anti-CdI2-type ditantalum carbide, point defect F_{C}, 1 in 9; DFT (PBEsol); unit-cell edge length a: 3.102 Å; lattice constant c: 4.940 Å; mean distance between the dopant and its 6 nearest neighbours: 2.317 Å; volume change per atom: 0.722 %
NiAsSe (001) surface [P213], 11.8 Å film; DFT (r2SCAN); electronic density of states near the Fermi level (within about 0.2 eV): 0.469 states/eV per atom
AgTlSe [Pnma]; DFT (PBEsol); volume: 23.4 A^3/atom; vs measured: volume 25.11 Å³/atom (diffraction)
molybdenum digermanide, slab model of the (001) surface, about 12 Å thick, with As for the outermost Ge; DFT-LDA; electronic density of states near the Fermi level (within about 0.2 eV): 0.793 states/eV per atom